First-principles data

r2SCAN+rVV10 gives HfZr4Se5Te5 (P3m1) a volume of 28 Å³/atom.

DFT-r2SCAN predicts that InHf2Te4 (P2/m) (+1% axial strain in the [010] direction) has a volume of 34 Å³/atom.

DFT-PBEsol gives chalcopyrite ZnSnAs2 (I-42d) a volume of 25 Å³/atom. Measurements on it find a volume of 25.04 Å³/atom (diffraction).

DFT-r2SCAN gives zinc orthostannate (Zn2SnO4) (C2/m) a volume of 12 Å³/atom.

DFT-r2SCAN gives AuRuSc2 (Pm-3m) a volume of 18 Å³/atom.

r2SCAN+D3(BJ) gives Pd3SeS3Te2 (P3m1) a volume of 20 Å³/atom.

r2SCAN+rVV10 gives AgAu8 (I4/mmm) (+1% axial strain in the [110] direction) a volume of 17 Å³/atom.

PET-OMat-S (machine-learned potential) gives Au5Sc3 (P4/mmm) a volume of 19 Å³/atom.

DFT-r2SCAN gives SnPbGePAs (P1) a volume of 27 Å³/atom.

PET-OMAD-S (machine-learned potential) predicts that Y8Te3 (C2/m) (-1% (100) biaxial strain) has a volume of 28 Å³/atom.

DFT (LDA) gives C2Cl4N3P (Cmcm) (+1.5% biaxial strain in the (010) plane) a volume of 18 Å³/atom.

r2SCAN+rVV10 predicts that chloranil (C6Cl4O2) (at 3 gigapascals) has a volume of 14 Å³/atom. In the lab, C6Cl4O2 (P21/c) at ambient pressure shows a volume of 16.71 Å³/atom (123 K, diffraction).

DFT-PBEsol predicts that Zn2Ag2Sr3P4 (P-3m1) has a volume of 22 Å³/atom.

rev-vdW-DF2 gives NiN4H6O4 (C2/m) (at 6 gigapascals) a volume of 7 Å³/atom.

DFT-PBEsol gives Sr2CdO3 (Immm) a volume of 15 Å³/atom.

PET-OMat-S (machine-learned potential) gives ruthenium monosilicide (RuSi) (P4/nmm) a volume of 13 Å³/atom.